Calculated properties

1. V5Cr (P-3m1): DFT-r2SCAN net magnetic moment μ 0.10 μB/atom
2. monoclinic FeMn2O6Sb (P21/c, monoclinic): DFT-r2SCAN highest magnetic moment on any atom 4.10 μ_B, spontaneous magnetization 0.54 T, energy of the lowest non-ferromagnetic order relative to the ferromagnetic state -78 meV per magnetic atom; vs expt.: FeMn2O6Sb (ilmenite-type, Fe/Sb disordered, R-3): saturation moment per atom 0.435 μB (ceramic, 10 K, SQUID magnetometry)